DFT results

* InTlS2 (No. 23): PBEsol cell volume per atom 24.7 Å³/atom [measured: InTlS2 (P63/mmc): volume 23.63 Å³/atom (diffraction)]
* AlBP2 (R3m): PET-MAD-S 1.6+D3(BJ) (machine-learned potential) cell volume per atom 15.7 Å³/atom
* Bi2ZnBa2 (No. 72): PET-OMAD-S (machine-learned potential) cell volume per atom 36.6 Å³/atom [measured: volume 36.96 Å³/atom (200 K, diffraction)]
* Ga3AlO6 (Cm): SevenNet-0 (machine-learned potential) cell volume per atom 10.6 Å³/atom
* Ti3W3ZrHfSi8 (No. 25): PBE cell volume per atom 15.7 Å³/atom
* HfSeTe (P3m1): PBE+D3(BJ) cell volume per atom 26.5 Å³/atom
* InSi2NbO8 (I-4m2): PBEsol cell volume per atom 10.6 Å³/atom
* TaScO4 (No. 36): MACE-MPA-0 (machine-learned potential) cell volume per atom 13.0 Å³/atom
* CuAl2-type FeZr2: PET-OMat-S (machine-learned potential) cell volume per atom 18.7 Å³/atom [measured: volume 19.01 Å³/atom (diffraction)]
* InBNP (No. 156): r2SCAN cell volume per atom 13.9 Å³/atom
* AlNaSi2O6 jadeite: MACE-MPA-0 (machine-learned potential) cell volume per atom 10.5 Å³/atom [measured: volume 10.02 Å³/atom (2 K, diffraction)]
* Sn8NiCu (No. 21): PET-OMat-S (machine-learned potential) cell volume per atom 24.1 Å³/atom
* A15 SnNb3 (No. 223): r2SCAN cell volume per atom 18.6 Å³/atom [measured: volume 18.42 Å³/atom (diffraction)]
* La2O3 (No. 164): r2SCAN cell volume per atom 16.4 Å³/atom [measured: La2O3 (Ia-3): volume 18.62 Å³/atom (diffraction)]
* GeSi2N4 (No. 6): GFN1-xTB (tight binding) cell volume per atom 11.8 Å³/atom
* CoMo2S4 (No. 12): PET-OMat-S (machine-learned potential) cell volume per atom 15.3 Å³/atom [measured: volume 15.82 Å³/atom (diffraction)]
* wurtzite CdS: SevenNet-0 (machine-learned potential) cell volume per atom 26.3 Å³/atom [measured: volume 25.12 Å³/atom (diffraction)]
* trigonal Te (P3121): LDA cell volume per atom 31.5 Å³/atom [measured: volume 34.00 Å³/atom (diffraction)]
* Ag3Au (No. 166): PBEsol cell volume per atom 16.7 Å³/atom
* PtNiGeSi (P21/m): PET-OMat-S (machine-learned potential) cell volume per atom 14.7 Å³/atom
* Al2GaAs3 (No. 44): PET-OMat-S+D3(BJ) (machine-learned potential) cell volume per atom 22.8 Å³/atom
* GaGeTe (R-3m): LDA cell volume per atom 26.4 Å³/atom
* HfSiSn2O8 (No. 71): PBE cell volume per atom 11.5 Å³/atom
* KLaTi2O6 (I-42m): SevenNet-0 (machine-learned potential) cell volume per atom 12.2 Å³/atom
* AuLi2CsS2 (No. 12): PET-OMat-S (machine-learned potential) cell volume per atom 32.6 Å³/atom
* TiCu3NaSe4 (No. 215): MACE-MPA-0 (machine-learned potential) cell volume per atom 23.1 Å³/atom
* ZnMgO2 (No. 156): PBEsol cell volume per atom 11.8 Å³/atom
* fcc Pt: PBEsol cell volume per atom 15.0 Å³/atom [measured: volume 15.09 Å³/atom (diffraction)]
* Si3C5 (No. 215): PBE cell volume per atom 9.3 Å³/atom
* W2Mg5CaO12 (No. 2): r2SCAN cell volume per atom 10.9 Å³/atom
* BiAs3Al4O12 (No. 160): PBE cell volume per atom 11.6 Å³/atom
* Sn3PbO8 (No. 65): PET-MAD-S 1.6 (machine-learned potential) cell volume per atom 12.6 Å³/atom